Simulation summary

Compound; Space group; System; Functional; Remark; top zone-centre optical mode [cm⁻¹]; measured
MgNiTi4O8; F-43m; -; PET-OMat-S (machine-learned potential); without LO-TO splitting; 607; -
Cd2HgZnSe4; P3m1; -; SevenNet-0 (machine-learned potential); without LO-TO splitting; 194; -
Al1 La1 Lu2 O6; Pmn21; -; MACE-MPA-0 (machine-learned potential); without LO-TO splitting; 641; -
B3 AlP; -; biaxial ε∥ = +1.5%, (001) plane; GFN1-xTB (tight binding); without LO-TO splitting; 360; unstrained AlP (F-43m): zone-centre TO phonon 54.6 meV (300 K)
Ag1 Al2 Cu1; P-6m2; -; DFT-LDA; without LO-TO splitting; 302; -
Al3 Pt2; P-3m1; keeping the Pt2Ga3 lattice; DFT (PBE); without LO-TO splitting; 318; -
Ru1 Si2; Fm-3m; keeping the NiSi2 lattice; AM05; without LO-TO splitting; 377; -
Cu7 In1 O4; C2/m; -; MACE-MPA-0 (machine-learned potential); without LO-TO splitting; 627; -
rocksalt PbTe; Fm-3m; +1.5% [111] uniaxial strain; CHGNet 0.3.0 (machine-learned potential); without LO-TO splitting; 27; unstrained PbTe (Fm-3m): highest zone-centre phonon 31.7 cm⁻¹ (a transverse optical mode, at 300 K)
rock-salt ZrC; Fm-3m; -; optB86b-vdW; without LO-TO splitting; 429; zone-centre TO phonon 13 THz (zone-centre optical mode, TO and LO not distinguished)
YLu2F9; P-3m1; -; SevenNet-l3i5 (machine-learned potential); without LO-TO splitting; 598; -
Al2 S3; R-3c; biaxial ε∥ = -1.5%, (0001) plane; DFT (PBE); without LO-TO splitting; 409; -